| Crystal | Symmetry | Case | Theory | Remark | Result | measured |
|---|---|---|---|---|---|---|
| RhCu$_2$Mg$_3$ | P4/mmm, no. 123 | - | RPA@r²SCAN | - | energy of formation -0.23 eV/atom | - |
| MgSiN2 | R-3m | on the lattice of MgCN2 | HSE | - | mean distance to the nearest neighbour 1.665 Å; mean distance from the Si site to its 2 nearest neighbours 1.533 Å | - |
| ordered Cd$_{0.25}$Hg$_{0.25}$Zn$_{0.5}$S | Cm, no. 8 | ε = +1.5% along [010], all other strain components zero | r²SCAN | - | lowest optical phonon at the zone centre (negative if imaginary) 28.23 cm⁻¹; mean electronic relative permittivity 6.112; long-wavelength refractive index (mean over directions) 2.472 | - |
| LaPdGaAl | R3m, no. 160 | - | GGA-PBEsol | - | bulk modulus 86 GPa | - |
| K$_2$TlInI$_4$ | P2/m, no. 10 | - | MACE-MPA-0 (machine-learned potential) | - | lowest optical phonon at the zone centre (negative if imaginary) 23.92 cm⁻¹ | - |
| ordered Mg$_{0.25}$Zn$_{0.75}$O | P$\bar{4}$m2, no. 115 | - | GGA-PBEsol | - | volume 11.8 Å³/atom | - |
| Ta3Pd2 | I4/mmm | -2% biaxial strain in the (001) plane | r²SCAN | doubtful | energy relative to the unstrained cell 11.58 meV/atom | - |
| Hf4Pt4ZnHg3 | P-1 | - | r²SCAN | - | density of states within about 0.4 eV of the Fermi level 0.364 states/eV per atom; highest zone-centre vibration of the computed cell 196.8 cm⁻¹ | - |
| Rh$_2$PtGa | P4/mmm, no. 123 | at the lattice parameters of Rh$_2$PtSn | GGA-PBEsol | - | lowest optical phonon at the zone centre (negative if imaginary) 84.37 cm⁻¹ | - |
| Mo$_2$N | Pmmn, no. 59 | - | HSE | - | volume 11.7 Å³/atom | Mo2N (I41/amd): volume = 11.76 Å³/atom (diffraction) |
| Sr3VBiO8 | R3m | - | AM05 | doubtful | hole mass (harmonic mean over directions) 2.956 m_e | - |
| ScS$_2$ | C2/m, no. 12 | at the lattice parameters of LuS$_2$ | MGGAC | - | theoretical band gap 2.18 eV | - |
| Mn2AlB2 MAB phase | Cmmm | +2% uniaxial strain along [100], other dimensions held | GGA-PBEsol | without LO-TO splitting | top optical phonon 889 cm-1 | - |
| Pd$_5$IrAg$_2$ | P2/m, no. 10 | - | GGA-PBEsol | - | bulk modulus 196 GPa | - |
| K$_2$PbCl$_6$ | P$\bar{3}$m1, no. 164 | - | GGA-PBEsol | doubtful | mean electronic relative permittivity 3.362; long-wavelength refractive index (mean over directions) 1.834 | - |
| Au1 K4 P2 Rb1 | R-3m | - | r²SCAN | - | volume 30.6 Å³/atom | - |
| ordered AlP$_{0.125}$As$_{0.625}$Sb$_{0.25}$ | R3m, no. 160 | - | HSE | - | mean electron mass 0.33 m_e | - |
| NbRu$_2$Ni | P4/mmm, no. 123 | - | DFT-LDA | - | theoretical band gap 0.00 eV | - |
| ordered Sc$_{0.25}$Ga$_{0.25}$Al$_{0.5}$N | Pmm2, no. 25 | - | r²SCAN | - | volume 11.6 Å³/atom | - |
| Nb$_4$ZnGaC$_2$ | P$\bar{6}$m2, no. 187 | - | HSEsol | - | density of states within about 0.2 eV of the Fermi level 0.311 states/eV per atom | - |
| CsK2ScP2O8 | P-3m1 | +1.2% uniaxial strain along [11-20] | HSE | - | theoretical band gap 6.09 eV | - |
| YZrC$_2$ | P4/mmm, no. 123 | - | HISS | - | theoretical band gap 0.00 eV | - |
| AgAsCO | P21/m | - | HSEsol | - | theoretical band gap 1.95 eV | - |
| CuSO$_4$ | I$\bar{4}$, no. 82 | - | HSE | doubtful: the cells may be in different spin or electronic states, so their differences needn't come from the stated change; without LO-TO splitting | top optical phonon 1106 cm-1 | CuSO4 (Pnma): highest zone-centre phonon = 1195 cm⁻¹ (powder, Raman) |
| ordered Ca$_2$PI$_{0.5}$Br$_{0.5}$ | P2/m, no. 10 | - | LC-ωPBE | - | volume 28.4 Å³/atom | - |
| MnP-type NiSi | Pnma | -1% uniaxial strain along [100] | HSE | - | volume 11.8 Å³/atom | unstrained NiSi (Pnma): volume = 12.15 Å³/atom (diffraction) |
| CoGa$_2$Se$_4$ | I$\bar{4}$2m, no. 121 | +1.5% biaxial strain in (001), no Poisson relaxation | PBEsol+DMFT | - | largest lasting moment of a d shell in the paramagnet 2.839 μB; largest instantaneous moment of a d shell 2.877 μB | - |
| YGaAl2N4 | Pmm2 | +1.2% uniaxial strain along [010] | HSE | - | volume 12.3 Å³/atom | - |
| CaCdAgIn | F-43m | - | GGA-PBEsol | without LO-TO splitting | top optical phonon 195 cm-1 | - |
| TiAg$_3$ | P6$_3$/mmc, no. 194 | biaxial ε$_∥$ = -2%, (0001) plane | GGA-PBEsol | without LO-TO splitting | top optical phonon 209 cm-1 | - |
| ordered TiS$_{0.5}$Se$_{1.5}$ | P$\bar{3}$m1, no. 164 | - | SOGGA11 | doubtful: it includes the strain energy of another functional's geometry | energy of formation -1.12 eV/atom | - |
| Ba$_3$N$_2$ | R$\bar{3}$c, no. 167 | - | CAM-B3LYP | - | theoretical band gap 3.37 eV | - |